Computed values

PBEsol+D3(BJ) run on CuInSe2 (space group P-4m2) finished: volume per atom = 23.4 Å3/atom; vs measured: CuInSe2 (I-42d): volume = 24.30 Å³/atom (293 K, diffraction)